First-principles data

- In3B5As8 [Pm]: GGA-PBE mean atomic volume 19.6 A^3/atom
- Mg2ZnO3 [I4/mmm], +1.6% uniaxial strain along [100]: GGA-PBEsol mean atomic volume 9.6 A^3/atom
- LiAlNb2O6 [Pmm2], at 4 GPa: r²SCAN mean atomic volume 11.1 A^3/atom
- Nb2AsP [Pc], at 6 GPa: GGA-PBE mean atomic volume 16.3 A^3/atom
- orthorhombic Zn3HgS2Se2 [Pmm2]: PET-OMat-S (machine-learned potential) mean atomic volume 23.4 A^3/atom
- orthorhombic Ba4HfZrTi2O12 [Amm2], under biaxial strain of +1% in the (100) plane: PET-OMat-S (machine-learned potential) mean atomic volume 14.5 A^3/atom
- WC-type NbN [P-6m2], at 5 GPa: PET-OMAD-S (machine-learned potential) mean atomic volume 10.5 A^3/atom [experiment: NbN (P-6m2) at ambient pressure: volume 10.44 Å³/atom (diffraction)]
- hexagonal MoReS2Se2 [P-6m2], under biaxial strain of +3.6% in the (0001) plane: PBE+D3(BJ) mean atomic volume 18.7 A^3/atom
- hexagonal CdSnSeTe [P-6m2]: DFT-LDA mean atomic volume 32.9 A^3/atom
- beta-Sn-type InSb: r²SCAN mean atomic volume 27.5 A^3/atom [experiment: InSb (F-43m): volume 33.98 Å³/atom (diffraction)]
- trigonal PtWS2Te2 [P3m1]: rev-vdW-DF2 mean atomic volume 22.0 A^3/atom
- monoclinic Zn3S2Se [Cm], uniaxially strained by -2.4% along [100]: PET-MAD-S 1.6 (machine-learned potential) mean atomic volume 20.4 A^3/atom